DFT results

LaCoPoO6 (P312) ((0001) in-plane biaxial strain of +1.5%) was studied in PBEsol+U, where its calculated band gap equals 1.25 eV.
Zr2CoSi2 (Immm) (lattice parameters set to Zr2PdSi2 values) was studied in HSE06, where its calculated band gap equals 0.00 eV.
Within evGW0@r²SCAN, BaCaAg2AsP (C2/m) is found to have a calculated band gap of 0.29 eV.
MgCd4S5 (R3m) was studied in PBE0, where its calculated band gap equals 3.02 eV.
barium orthogermanate (I4/mmm) (lattice parameters set to Ba2SnO4 values) was studied in r2SCAN, where its calculated band gap equals 2.59 eV.
magnesium germanium phosphide (P-4m2) (-1.5% axial strain along [100] at fixed cross-section) was studied in LDA (remark: doubtful: the gap is so narrow that the bands may be crossed or inverted), where its calculated band gap equals 0.02 eV. As measured, unstrained MgGeP2 (sphalerite, F-43m) has a band gap of 2.0 eV.
Hf2Pt2ZnHg (C2/m) ((001) in-plane biaxial strain of +1.6%) was studied in LDA, where its calculated band gap equals 0.00 eV.
Within r2SCAN, Cd5SeTe4 (R3m) ((0001) plane strained biaxially by -3%, remaining dimensions unchanged) is found to have a calculated band gap of 0.86 eV. Measurements on unstrained Cd5SeTe4 (alloy, F-43m) find a band gap of 1.43 eV (photoluminescence).
Within HSE06, InGaAsSb (I212121) is found to have a calculated band gap of 0.31 eV.
tetragonal perovskite SrNbO3 (I4/mcm) was studied in PBEsol+DMFT, where its calculated band gap equals 0.00 eV.
Within HSE06, PtBa (P63/mmc) is found to have a calculated band gap of 0.00 eV.
Ag2CdSe4 (I41/a) (at 8 GPa) was studied in r²SCAN+rVV10, where its calculated band gap equals 0.43 eV.
Within r2SCAN, BaPdGe3 (I4mm) (uniaxial strain ∥ [110]: -1%) is found to have a calculated band gap of 0.00 eV.
Within HSE03, Cr4Pd (Fmmm) (lattice parameters set to V4Pd values) is found to have a calculated band gap of 0.00 eV.
Within MN15, LiHSe (Cc) (+0.8% uniaxial strain along [001]) is found to have a calculated band gap of 4.98 eV.
Within r2SCAN, AgInGa4S4Se4 (P-42m) is found to have a calculated band gap of 0.78 eV.
Within r²SCAN+rVV10, tetragonal germanium phosphide is found to have a calculated band gap of 0.00 eV. When GeP (C2/m) is measured, the band gap is 0.9 eV.
Within HSE06, Sc3In3Al2N8 (P2/m) is found to have a calculated band gap of 3.15 eV.
Sc2InN3 (Immm) (under 5 GPa pressure) was studied in AM05, where its calculated band gap equals 1.09 eV.
Within HSE06, As2OSeS (P1) (remark: doubtful: the cells may differ in a second way, such as a distortion that only some of them made, so their differences needn't come from the stated change) is found to have a calculated band gap of 2.46 eV.
BaSiN2 (I-42d) ((110) in-plane biaxial strain of +0.8%) was studied in r2SCAN, where its calculated band gap equals 2.56 eV. Measurements on unstrained BaSiN2 (Cmce) find an optical gap of 4.1 eV (roughly, at an unstated temperature).
ZnAlBiTe (Cm) was studied in r²SCAN+D3(BJ)-ATM, where its calculated band gap equals 0.76 eV.
GaAl2BN4 (I-4) ((001) in-plane biaxial strain of -3%) was studied in HSE06, where its calculated band gap equals 4.54 eV.
CaWO4 (P2/c) (-1.6% biaxial strain in the (100) plane) was studied in DD-RSH-CAM, where its calculated band gap equals 6.45 eV.
Within SCAN, Ba2TiMnSe6 (P-3m1) ((0001) in-plane biaxial strain of +2.25%) (remark: not the ground state) is found to have a calculated band gap of 0.00 eV.
Within HISS, MoFe3Si2 (P4/mmm) (uniaxial strain ∥ [001]: -0.8%) is found to have a calculated band gap of 0.00 eV.
LiRuF6 (P312) was studied in DD-RSH-CAM, where its calculated band gap equals 7.70 eV.
Au2InO4 (I41/a) was studied in HSE06, where its calculated band gap equals 0.00 eV.
KCsMg2As2 (P4mm) was studied in M06-HF, where its calculated band gap equals 5.46 eV.
Within OFR2, Pd2CuIn (P4/mmm) is found to have a calculated band gap of 0.00 eV.
Within HSE06, Al6NP5 (Pmm2) is found to have a calculated band gap of 1.15 eV.
Within HSE06, CaAgPO4 (I-4) is found to have a calculated band gap of 4.03 eV.